First-principles data

* monoclinic ZrLi2O3 (space group C2/c): r²SCAN volume per atom 10.1 A^3/atom
* L21 AlZrNi2: r2SCAN+D3 volume per atom 13.9 A^3/atom
* cubic Cd4As2I3 (space group Pa-3): GGA-PBEsol volume per atom 30.2 A^3/atom; vs experiment: volume 30.46 Å³/atom (diffraction)
* NaBa2Cu3S5 (space group C2/m): MS2 volume per atom 21.1 A^3/atom; vs experiment: volume 21.12 Å³/atom (150 K, diffraction)
* Heusler GaFeCo2: r²SCAN volume per atom 11.4 A^3/atom; vs experiment: volume 11.80 Å³/atom (diffraction)
* CrLiGe2O6 pyroxene: PBE+U volume per atom 11.3 A^3/atom; vs experiment: volume 10.79 Å³/atom (295 K, diffraction)
* orthorhombic PdGd (space group Cmcm): PET-OMATPES (a learned potential that was trained on r2SCAN), at its own relaxed structure and not DFT's volume per atom 22.9 A^3/atom; vs experiment: volume 22.41 Å³/atom (diffraction)
* tetragonal AgTi2 (space group I4/mmm): GGA-PBE volume per atom 17.4 A^3/atom
* Tl2Cu2SnS4 (space group Ibam): vdW-DF2 (remark: it relaxed far from the starting structure) volume per atom 27.2 A^3/atom; vs experiment: volume 22.58 Å³/atom (175 K, diffraction)
* tetragonal NaBH4 (space group P4_2/nmc): B3LYP volume per atom 9.4 A^3/atom
* rhombohedral B4C: r²SCAN volume per atom 7.4 A^3/atom
* type-I clathrate Cu3Ba4Ge20: LAK volume per atom 23.9 A^3/atom; vs experiment: volume 22.53 Å³/atom (diffraction)
* cubic Laves phase LuAl2 (space group Fd-3m): optB88-vdW volume per atom 19.2 A^3/atom
* trigonal Bi4GeTe7 (space group P-3m1): BEEF-vdW volume per atom 36.0 A^3/atom
* anglesite (PbSO4) (space group Pnma): HSE volume per atom 13.8 A^3/atom
* L21 AlMnCu2: r2SCAN0 volume per atom 13.5 A^3/atom; vs experiment: volume 13.17 Å³/atom (diffraction)
* alpha-IrV: RPBE volume per atom 14.0 A^3/atom; vs experiment: volume 13.67 Å³/atom (diffraction)
* defect chalcopyrite Ga2ZnSe4: HSE volume per atom 24.5 A^3/atom
* tetragonal ZnCu2GeSe4 (space group I-4): MS2 volume per atom 21.5 A^3/atom; vs experiment: ZnCu2GeSe4 (I-42m): volume 21.73 Å³/atom (diffraction)
* ErPdSb (space group F-43m): LAK volume per atom 24.2 A^3/atom
* orthorhombic Tl3PS4 (space group Pnma): DFT-LDA volume per atom 24.4 A^3/atom; vs experiment: volume 26.53 Å³/atom (diffraction)
* monoclinic NaAsS2 (space group P2_1/c): rVV10 volume per atom 23.2 A^3/atom; vs experiment: volume 23.00 Å³/atom (diffraction)
* buetschliite (K2CaC2O6): BEEF-vdW volume per atom 14.7 A^3/atom; vs experiment: volume 13.80 Å³/atom (diffraction)
* monoclinic RhSi (space group P2_1/c): PBE+D3 volume per atom 12.9 A^3/atom; vs experiment: volume 13.04 Å³/atom (diffraction)
* cubic In3Tm (space group Pm-3m): BLYP volume per atom 26.6 A^3/atom; vs experiment: volume 22.10 Å³/atom (diffraction)
* orthorhombic La2S3 (space group Pnma): optB86b-vdW volume per atom 24.6 A^3/atom; vs experiment: volume 25.78 Å³/atom (diffraction)
* orthorhombic BaV2O6·H2O (space group P2_12_12_1): HSE06+D3 volume per atom 13.2 A^3/atom
* m-GaTe: HSE volume per atom 33.4 A^3/atom; vs experiment: volume 29.94 Å³/atom (diffraction)
* xenotime YbPO4: r²SCAN volume per atom 11.6 A^3/atom; vs experiment: volume 11.52 Å³/atom (diffraction)
* CaAlSiN3 (space group Cc): HSE06+D3 volume per atom 11.4 A^3/atom
* monoclinic V4Ba2Te3O18 (space group C2/c): GGA-PBE (remark: it relaxed far from the starting structure) volume per atom 16.3 A^3/atom; vs experiment: volume 15.09 Å³/atom (293 K, diffraction)
* Nb5Ge3 (space group I4/mcm): DFT-LDA volume per atom 16.0 A^3/atom